{"formula": "Ba2ZrMoO6", "sg": "I4/mmm", "xc": "r2SCAN+U", "first moment of the normalized barium partial phonon density of states [cm⁻¹]": 102, "first moment of the normalized zirconium partial phonon density of states [cm⁻¹]": 234, "first moment of the normalized molybdenum partial phonon density of states [cm⁻¹]": 249, "first moment of the normalized oxygen partial phonon density of states [cm⁻¹]": 377}
{"formula": "CoMn2TiO6", "sg": "R3", "xc": "r2SCAN+U", "first moment of the normalized cobalt partial phonon density of states [cm⁻¹]": 195, "first moment of the normalized manganese partial phonon density of states [cm⁻¹]": 266, "first moment of the normalized titanium partial phonon density of states [cm⁻¹]": 308, "first moment of the normalized oxygen partial phonon density of states [cm⁻¹]": 430}
{"formula": "Pt2Se3", "sg": "R-3m", "xc": "r2SCAN+rVV10", "first moment of the normalized platinum partial phonon density of states [cm⁻¹]": 135, "first moment of the normalized selenium partial phonon density of states [cm⁻¹]": 175}
{"formula": "Ba4SiP4", "sg": "P-43n", "xc": "r2SCAN+rVV10", "first moment of the normalized barium partial phonon density of states [cm⁻¹]": 81, "first moment of the normalized silicon partial phonon density of states [cm⁻¹]": 324, "first moment of the normalized phosphorus partial phonon density of states [cm⁻¹]": 211}
{"formula": "BaPdS2", "sg": "Cmcm", "xc": "r2SCAN+rVV10", "first moment of the normalized barium partial phonon density of states [cm⁻¹]": 78, "first moment of the normalized palladium partial phonon density of states [cm⁻¹]": 147, "first moment of the normalized sulfur partial phonon density of states [cm⁻¹]": 231}
{"formula": "Na2UO2Se2", "sg": "C2/m", "xc": "r2SCAN", "first moment of the normalized sodium partial phonon density of states [cm⁻¹]": 128, "first moment of the normalized uranium partial phonon density of states [cm⁻¹]": 133, "first moment of the normalized oxygen partial phonon density of states [cm⁻¹]": 395, "first moment of the normalized selenium partial phonon density of states [cm⁻¹]": 122}
{"formula": "YSc3O6", "sg": "P21/m", "xc": "r2SCAN", "first moment of the normalized yttrium partial phonon density of states [cm⁻¹]": 195, "first moment of the normalized scandium partial phonon density of states [cm⁻¹]": 285, "first moment of the normalized oxygen partial phonon density of states [cm⁻¹]": 424}
{"formula": "quadruple perovskite LaCu3Ru4O12", "xc": "r2SCAN", "DOS-weighted average phonon frequency ωav [cm⁻¹]": 341, "θD (from mean phonon frequency) [K]": 655, "largest phonon DOS gap [cm⁻¹]": 47, "zero-point energy correction [meV/atom]": 63.5, "specific heat capacity at constant volume cV (T = 298 K) [J/(g K)]": 0.422, "lab value": "Debye temperature = 480 K (polycrystal, calorimetric, T³ term of the heat capacity)"}
{"formula": "cesium tetraperoxotantalate (Cs3Ta(O2)4)", "sg": "I-42m", "xc": "r2SCAN", "first moment of the normalized cesium partial phonon density of states [cm⁻¹]": 62, "first moment of the normalized tantalum partial phonon density of states [cm⁻¹]": 186, "first moment of the normalized oxygen partial phonon density of states [cm⁻¹]": 403}
{"formula": "CaNiF6", "sg": "R-3", "xc": "r2SCAN+U", "first moment of the normalized calcium partial phonon density of states [cm⁻¹]": 205, "first moment of the normalized nickel partial phonon density of states [cm⁻¹]": 402, "first moment of the normalized fluorine partial phonon density of states [cm⁻¹]": 325}
{"formula": "EuTl2", "sg": "P63/mmc", "xc": "r2SCAN", "first moment of the normalized europium partial phonon density of states [cm⁻¹]": 70, "first moment of the normalized thallium partial phonon density of states [cm⁻¹]": 69}
{"formula": "AlTiO3", "sg": "P1", "xc": "r2SCAN+U", "first moment of the normalized aluminum partial phonon density of states [cm⁻¹]": 409, "first moment of the normalized titanium partial phonon density of states [cm⁻¹]": 299, "first moment of the normalized oxygen partial phonon density of states [cm⁻¹]": 483}
{"formula": "CdCl2-type nickel chloride", "xc": "r2SCAN+U+rVV10", "first moment of the normalized nickel partial phonon density of states [cm⁻¹]": 178, "first moment of the normalized chlorine partial phonon density of states [cm⁻¹]": 206}
{"formula": "Al2SeS2", "sg": "I41md", "xc": "r2SCAN+rVV10", "first moment of the normalized aluminum partial phonon density of states [cm⁻¹]": 323, "first moment of the normalized selenium partial phonon density of states [cm⁻¹]": 126, "first moment of the normalized sulfur partial phonon density of states [cm⁻¹]": 275}
{"formula": "stannite-type CuZn2InS4", "xc": "r2SCAN", "first moment of the normalized copper partial phonon density of states [cm⁻¹]": 114, "first moment of the normalized zinc partial phonon density of states [cm⁻¹]": 146, "first moment of the normalized indium partial phonon density of states [cm⁻¹]": 128, "first moment of the normalized sulfur partial phonon density of states [cm⁻¹]": 271}
{"formula": "β-MnTe2O5", "xc": "r2SCAN+U", "first moment of the normalized manganese partial phonon density of states [cm⁻¹]": 189, "first moment of the normalized tellurium partial phonon density of states [cm⁻¹]": 176, "first moment of the normalized oxygen partial phonon density of states [cm⁻¹]": 392}
{"formula": "CeB2O4Cl", "sg": "P-1", "xc": "r2SCAN+U", "first moment of the normalized cerium partial phonon density of states [cm⁻¹]": 123, "first moment of the normalized boron partial phonon density of states [cm⁻¹]": 907, "first moment of the normalized oxygen partial phonon density of states [cm⁻¹]": 533, "first moment of the normalized chlorine partial phonon density of states [cm⁻¹]": 154}
{"formula": "BiNF3", "sg": "C2/c", "xc": "r2SCAN+rVV10", "first moment of the normalized bismuth partial phonon density of states [cm⁻¹]": 105, "first moment of the normalized nitrogen partial phonon density of states [cm⁻¹]": 483, "first moment of the normalized fluorine partial phonon density of states [cm⁻¹]": 264}
{"formula": "MnCr2TeO8", "sg": "Cmmm", "xc": "r2SCAN+U", "DOS-weighted average phonon frequency ωav [cm⁻¹]": 429, "θD (from mean phonon frequency) [K]": 824, "largest phonon DOS gap [cm⁻¹]": 22, "zero-point energy correction [meV/atom]": 79.9, "specific heat capacity at constant volume cV (T = 298 K) [J/(g K)]": 0.504}
{"formula": "YNiIn2", "sg": "Cmcm", "xc": "r2SCAN", "first moment of the normalized yttrium partial phonon density of states [cm⁻¹]": 126, "first moment of the normalized nickel partial phonon density of states [cm⁻¹]": 156, "first moment of the normalized indium partial phonon density of states [cm⁻¹]": 119}
{"formula": "MnTe2S6", "sg": "C2/m", "xc": "r2SCAN+rVV10", "DOS-weighted average phonon frequency ωav [cm⁻¹]": 193, "θD (from mean phonon frequency) [K]": 370, "largest phonon DOS gap [cm⁻¹]": 19, "zero-point energy correction [meV/atom]": 35.9, "specific heat capacity at constant volume cV (T = 298 K) [J/(g K)]": 0.411}
{"formula": "CoPt2O6", "sg": "P-31m", "xc": "r2SCAN+U", "first moment of the normalized cobalt partial phonon density of states [cm⁻¹]": 196, "first moment of the normalized platinum partial phonon density of states [cm⁻¹]": 198, "first moment of the normalized oxygen partial phonon density of states [cm⁻¹]": 478}
{"formula": "BaSrPdF6", "sg": "Aea2", "xc": "r2SCAN", "first moment of the normalized barium partial phonon density of states [cm⁻¹]": 111, "first moment of the normalized strontium partial phonon density of states [cm⁻¹]": 134, "first moment of the normalized palladium partial phonon density of states [cm⁻¹]": 187, "first moment of the normalized fluorine partial phonon density of states [cm⁻¹]": 262}
{"formula": "SrSnIrO6", "sg": "P-31c", "xc": "r2SCAN", "first moment of the normalized strontium partial phonon density of states [cm⁻¹]": 123, "first moment of the normalized tin partial phonon density of states [cm⁻¹]": 196, "first moment of the normalized iridium partial phonon density of states [cm⁻¹]": 198, "first moment of the normalized oxygen partial phonon density of states [cm⁻¹]": 445}
{"formula": "ZrTiMoO6", "sg": "Pc", "xc": "r2SCAN+U", "first moment of the normalized zirconium partial phonon density of states [cm⁻¹]": 201, "first moment of the normalized titanium partial phonon density of states [cm⁻¹]": 286, "first moment of the normalized molybdenum partial phonon density of states [cm⁻¹]": 232, "first moment of the normalized oxygen partial phonon density of states [cm⁻¹]": 430}
{"formula": "SrLaCoFeO6", "sg": "Cm", "xc": "r2SCAN+U", "DOS-weighted average phonon frequency ωav [cm⁻¹]": 307, "θD (from mean phonon frequency) [K]": 589, "largest phonon DOS gap [cm⁻¹]": 0, "zero-point energy correction [meV/atom]": 57.1, "specific heat capacity at constant volume cV (T = 298 K) [J/(g K)]": 0.466}
{"formula": "Cu2GaAlS4", "sg": "I-42m", "xc": "r2SCAN", "first moment of the normalized copper partial phonon density of states [cm⁻¹]": 120, "first moment of the normalized gallium partial phonon density of states [cm⁻¹]": 178, "first moment of the normalized aluminum partial phonon density of states [cm⁻¹]": 322, "first moment of the normalized sulfur partial phonon density of states [cm⁻¹]": 284}
{"formula": "CaBiSbO6", "sg": "P-31c", "xc": "r2SCAN", "first moment of the normalized calcium partial phonon density of states [cm⁻¹]": 196, "first moment of the normalized bismuth partial phonon density of states [cm⁻¹]": 157, "first moment of the normalized antimony partial phonon density of states [cm⁻¹]": 231, "first moment of the normalized oxygen partial phonon density of states [cm⁻¹]": 438}
{"formula": "Cs6Cr2O7", "sg": "P21/c", "xc": "r2SCAN+U", "first moment of the normalized cesium partial phonon density of states [cm⁻¹]": 67, "first moment of the normalized chromium partial phonon density of states [cm⁻¹]": 332, "first moment of the normalized oxygen partial phonon density of states [cm⁻¹]": 337}
{"formula": "LiSrP", "sg": "P63/mmc", "xc": "r2SCAN", "first moment of the normalized lithium partial phonon density of states [cm⁻¹]": 350, "first moment of the normalized strontium partial phonon density of states [cm⁻¹]": 108, "first moment of the normalized phosphorus partial phonon density of states [cm⁻¹]": 205}
{"formula": "Al4SnS7", "sg": "Pc", "xc": "r2SCAN", "first moment of the normalized aluminum partial phonon density of states [cm⁻¹]": 329, "first moment of the normalized tin partial phonon density of states [cm⁻¹]": 84, "first moment of the normalized sulfur partial phonon density of states [cm⁻¹]": 253}
{"formula": "Gd3Al5O12", "sg": "Ia-3d", "xc": "r2SCAN", "first moment of the normalized gadolinium partial phonon density of states [cm⁻¹]": 145, "first moment of the normalized aluminum partial phonon density of states [cm⁻¹]": 447, "first moment of the normalized oxygen partial phonon density of states [cm⁻¹]": 478}